At the PBEsol level, Mn$_{3}$Ir (P6$_{3}$/mmc) (ε$_{biax}$ = +1.6% in the (11$\bar{2}$0) plane) shows an ε$_{⊥}$ (normal to the (11$\bar{2}$0) plane) of -1.141 %. At the PBEsol level, YPb2TaO6 (Amm2) (+4.5% uniaxial strain along [010]) shows a hole effective mass (harmonic mean over directions) of 0.780 m0. At the PET-OMat-S (machine-learned potential) level, NiRh$_{4}$Al$_{5}$ (P4/m) shows a lowest zone-center optical phonon frequency (negative if imaginary) of 116.3 cm^-1. At the PBEsol level, ilmenite-type manganese metastannate (remark: doubtful: the gap is so narrow that the bands may be crossed or inverted) shows a calculated smallest direct gap of 0.150 eV. At the GFN1-xTB (tight binding) level, ordered Sn$_{0.2}$Si$_{0.8}$C (R3m) (uniaxially strained by +3% along [11$\bar{2}$0]) shows an atomic volume of 12 Å^3/atom. According to PBEsol, ZrHf$_{2}$N$_{4}$ (R3m) has an electron effective mass of 0.24 m0. According to PET-OMat-S+D3(BJ) (machine-learned potential), CaMgAsI (Pmm2) (ε$_{biax}$ = +2% in the (001) plane) has a strain energy of 2.451 meV atom⁻¹ and an average in-plane stress (tensile positive) of 0.557 GPa. At the PBE level, ordered Ga$_{0.125}$Al$_{0.875}$As (P$\bar{4}$m2) (under biaxial strain of +3% in the (001) plane, other dimensions fixed) shows a calculated smallest direct gap of 0.966 eV. At the PBEsol level, In$_{3}$Ga$_{2}$Sb$_{3}$As$_{2}$ (Imm2) shows an atomic volume of 30 Å^3/atom. According to MACE-MPA-0 (machine-learned potential), Ti$_{7}$NiSi$_{8}$ (Cm) has a lowest zone-center optical phonon frequency (negative if imaginary) of 62.96 cm^-1. At the r²SCAN+rVV10 level, 1T-tantalum(IV) selenide (P$\bar{3}$m1) shows a DOS within ~0.2 eV of E$_{F}$ of 0.516 states/eV per atom and a mean Fermi speed of 5.234 10⁵ m/s. According to RPBE, LaAgCoGe2 (I-4m2) has a net magnetization of 0.3 Bohr magnetons per atom. According to PBEsol, ScAg$_{2}$ (I4/mmm) has an atomic volume of 18 Å^3/atom. According to PBE0@PBE, a sheet of Bi$_{2}$Te$_{2}$Se has an ionisation energy of 6.0 eV. At the PBEsol level, ordered Sn$_{0.25}$Si$_{0.75}$C (R3m) shows a ΔH$_{f}$ of 0.9 eV atom⁻¹. According to r2SCAN, ordered Hg$_{0.5}$Zn$_{0.5}$S (P3m1) (ε$_{biax}$ = +2% in the (11$\bar{2}$0) plane) has a unit-cell parameter a of 4.014 Å, a length of lattice vector c of 33.86 Å, a mass density of 5.924 g/cm³, an avg. NN distance r$_{NN}$ of 2.427 Å, a distance from mercury to the closest atom in its first coordination shell of 2.535 Å and a maximum distance from Hg to its first-shell neighbors of 2.568 Å. According to CHGNet 0.3.0 (machine-learned potential), hexagonal trirubidium antimonide (ε$_{biax}$ = -2.4% in the (0001) plane) has a strain energy of 3.000 meV atom⁻¹ and an average in-plane stress (tensile positive) of -0.393 GPa. At the PBE level, Er$_{3}$V$_{2}$C$_{6}$ (P6$_{3}$/m) shows an atomic volume of 13 Å^3/atom. At the rev-vdW-DF2 level, Li$_{2}$AuSn (F$\bar{4}$3m) (ε$_{biax}$ = +1.2% in the (111) plane) shows a DOS within ~0.2 eV of E$_{F}$ of 0.261 states/eV per atom, a mean Fermi speed of 10.35 10⁵ m/s, a strain energy of 2.108 meV atom⁻¹ and an average in-plane stress (tensile positive) of 1.557 GPa. According to PBE, Zr$_{2}$CN (R$\bar{3}$m) has a ΔH$_{f}$ of -1.4 eV atom⁻¹. At the PBE+D3(BJ) level, ReWS3Te (P3m1) (at the lattice parameters of VReS3Te) shows a DOS within ~0.2 eV of E$_{F}$ of 0.448 states/eV per atom, a near-E$_{F}$ spin polarization of 2.56 % and a highest spin moment of any atom of 0.185 μ_B. According to r2SCAN, Ta$_{2}$NbPO$_{10}$ (Pm) has a ΔH$_{f}$ of -2.6 eV atom⁻¹. According to HSE06@PBE, a sheet of TaNbSe$_{2}$S$_{2}$I$_{4}$ (uniaxial ΔL/L$_{0}$ = +3% along the in-plane direction orthogonal to a shortest lattice vector) has a calculated band gap of 2.2 eV. At the r2SCAN level, Al4AsPSe3 (P-6m2) shows a calculated band gap of 0.0 eV. At the PBE+D3 level, anti-K2NiF4-type Sr$_{4}$P$_{2}$O shows a hole effective mass (harmonic mean over directions) of 0.589 m0. In the lab, Sb2S3 (Pnma) shows a volume of 24.33 Å³/atom (225 K, diffraction). According to LDA, antimony(III) sulfide (C2/m) has an atomic volume of 23 Å^3/atom. Experiment gives CaCoSi2O6 (C2/c) an ordered moment of 3.3 μB (for Co, neutron powder diffraction). At the PBEsol level, CaCoSi$_{2}$O$_{6}$ (C2/c) (spin-polarized, FM) shows a highest spin moment of any atom of 2.568 μ_B. According to r2SCAN, BaCa$_{3}$Al$_{2}$Nb$_{2}$O$_{12}$ (I4mm) has a ΔH$_{f}$ of -3.2 eV atom⁻¹. According to PBE, TiNbSi$_{4}$ (Amm2) (ε$_{biax}$ = -3% in the (001) plane) has an atomic volume of 14 Å^3/atom. According to PBEsol, Bi$_{3}$AlO$_{6}$ (R3) has an electron effective mass of 1.41 m0. At the PET-OMAD-S (machine-learned potential) level, cubic lanthanum aluminum oxide (uniaxially strained by +1% along [110]) shows a lowest zone-center optical phonon frequency (negative if imaginary) of 63.85 cm^-1. At the LDA level, Mo6C5 (C2/m) shows a DOS within ~0.4 eV of E$_{F}$ of 0.574 states/eV per atom.